HSEsol gives millerite (nickel(II) sulfide) (R3m, No. 160) a net magnetic moment μ of 0.02 μ_B/atom.

optB86b-vdW gives LaOs4Sb12 (Im-3) a net magnetic moment μ of 0.00 μ_B/atom.

r2SCAN meta-GGA gives CeIr2 (Fd-3m) a net magnetic moment μ of 0.14 μ_B/atom.

SCAN gives helvite (Mn₄Be₃Si₃O₁₂S) (remark: in its own antiferromagnetic order) a net magnetic moment μ of 0.00 μ_B/atom.

PBE+U predicts that Cr₂Sr₃O₈ (R-3m, No. 166) has a net magnetic moment μ of 0.15 μ_B/atom. Measurements on Cr2Sr3O8 (monoclinic, orbitally ordered, C2/c) find a saturation moment per atom of 0.1515 μB (single crystal, in a saturating field, 1.5 K, pulsed high-field magnetisation).

rVV10 predicts that Ni (Fm-3m) has a net magnetic moment μ of 0.62 μ_B/atom. In experiments on Ni (Fm-3m), the saturation moment per atom is 0.61 μB (fcc).

DFT (PBEsol) predicts that orthorhombic FeLuO₃ (remark: in its own antiferromagnetic order) has a net magnetic moment μ of 0.00 μ_B/atom. Experimentally, it has a saturation moment per atom of 0.0108 μB (orthoferrite, in a saturating field, weak ferromagnetic moment of canted antiferromagnet).

rVV10 predicts that Ni2MnGa (Fm-3m) has a net magnetic moment μ of 1.01 μ_B/atom. When Ni2MnGa (Fm-3m) is measured, the saturation moment per atom is 1.04 μB (L21, spontaneous magnetisation at 4.2 or 5 K).

rev-vdW-DF2 gives full-Heusler SnTiNi₂ a net magnetic moment μ of 0.00 μ_B/atom.

r2SCAN meta-GGA predicts that beta-iron monoboride (Pnma, No. 62) (remark: in its own antiferromagnetic order) has a net magnetic moment μ of 0.00 μ_B/atom. As measured, FeB (Pnma) has a saturation moment per atom of 0.56 μB (FeB type, bulk magnetic measurements).

rVV10 gives calcite-type iron borate (remark: in its own antiferromagnetic order) a net magnetic moment μ of 0.00 μ_B/atom.

RPBE predicts that CuHg(SeO3)2 (P21/c) (remark: it relaxed far from the starting structure; in its own antiferromagnetic order) has a net magnetic moment μ of 0.00 μ_B/atom.

r2SCAN0 gives NaCrSi2O6 (C2/c) a net magnetic moment μ of 0.30 μ_B/atom.

rev-vdW-DF2 predicts that hexagonal dinickel phosphide has a net magnetic moment μ of 0.00 μ_B/atom.

RPBE predicts that Ni3P (I-4) has a net magnetic moment μ of 0.00 μ_B/atom.

optB88-vdW predicts that gadolinium arsenide (Fm-3m, No. 225) has a net magnetic moment μ of 3.50 μ_B/atom.

revTPSS gives Al₂Mn₃Si₃O₁₂ garnet a net magnetic moment μ of 0.75 μ_B/atom.

rev-vdW-DF2 gives Na2Ti2As2O (I4/mmm) a net magnetic moment μ of 0.03 μ_B/atom.

HSE06 hybrid DFT predicts that Heusler SnMnPd₂ has a net magnetic moment μ of 1.15 μ_B/atom. Measurements on it find a saturation moment per atom of 1.05 μB.

HSE06 hybrid DFT predicts that A15 IrTi₃ has a net magnetic moment μ of 0.32 μ_B/atom.

vdW-DF2 gives nickel subsulfide (R32, No. 155) a net magnetic moment μ of 0.00 μ_B/atom.

r2SCAN+D4 predicts that Fe7C3 (Pnma) has a net magnetic moment μ of 1.49 μ_B/atom.

r2SCAN+rVV10 predicts that LiEuPSe4 (Ama2) (remark: in its own antiferromagnetic order) has a net magnetic moment μ of 0.00 μ_B/atom.

DFT (PBEsol) gives CoF2 (P42/mnm) (remark: in its own antiferromagnetic order) a net magnetic moment μ of 0.00 μ_B/atom.

r2SCAN+rVV10 predicts that EuAuSb (P63/mmc) has a net magnetic moment μ of 2.33 μ_B/atom. In the lab, EuAuSb (P63/mmc) shows a saturation moment per atom of 2.273 μB (single crystal, in a saturating field, in the basal plane, Isothermal magnetization at 2 K).

r2SCANh predicts that thorium sesquisulfide (Pnma, No. 62) has a net magnetic moment μ of 0.00 μ_B/atom.

r2SCAN+rVV10 gives Mn5Si3O12 (Ia-3d) a net magnetic moment μ of 1.15 μ_B/atom.

r2SCAN+D3 predicts that L12 Rh₃Sc has a net magnetic moment μ of 0.00 μ_B/atom.

rVV10 gives marcasite chromium diantimonide (remark: in its own antiferromagnetic order) a net magnetic moment μ of 0.00 μ_B/atom. In experiments on CrSb2 (I4/mcm), the saturation moment per atom is 0.4 μB (saturation moment).

RPBE gives WCl4 (C2/m) a net magnetic moment μ of 0.00 μ_B/atom.

revTPSS predicts that β-pyrochlore Os₂RbO₆ has a net magnetic moment μ of 0.00 μ_B/atom.

vdW-DF-cx gives Mn2O3 (Pbca) (remark: in its own antiferromagnetic order) a net magnetic moment μ of 0.00 μ_B/atom.